[r2SCAN0] LBO (LiB3O5): theoretical E_gap = 9.57 eV [measured: band gap 7.78 eV (298 K, direct)]
[rev-vdW-DF2] ZnMn2O4 (I4_1/amd, no. 141) (remark: without LO-TO splitting): highest optical phonon frequency at Γ = 645 cm⁻¹ [measured: highest zone-centre phonon 679 cm⁻¹ (tetragonal spinel, ceramic, 300 K, micro-Raman scattering)]
[revPBE+D3] FeAl2O4 (Fd-3m) (remark: D3 may have made this false): site-resolved spin magnetic moment of Fe = 3.15 μ_B
[r2SCAN meta-GGA] TiS3 (P2_1/m, no. 11): average volume per atom = 19.3 Å3/atom [measured: volume 18.12 Å³/atom (293 K, diffraction)]
[SCAN] L12 LaPd3 (Pm-3m): average volume per atom = 18.3 Å3/atom [measured: volume 18.89 Å³/atom (diffraction)]
[optB86b-vdW] B2 TiNi (Pm-3m, no. 221): magnetic moment per atom = 0.00 Bohr magnetons per atom
[r2SCAN meta-GGA] C15 MgCu2: lattice parameter a = 6.961 angstrom [measured: a = 7.03 Å (C15 (Cu2Mg type))]
[HSE06 hybrid DFT] zinc-blende GaP (F-43m): modulus of elasticity in shear (isotropic) = 57.4 GPa, isotropic Young's modulus = 141 GPa, Poisson's ratio (polycrystalline average) = 0.230, elastic stiffness coefficient c11 = 141 GPa, elastic stiffness coefficient c12 = 60.2 GPa, elastic stiffness coefficient c13 = 60.2 GPa [measured: shear modulus 56.5 GPa, Young's modulus 140 GPa, Poisson's ratio 0.31 (single crystal), C11 140.5 GPa (298 K), C12 62.53 GPa (single crystal, 300 K)]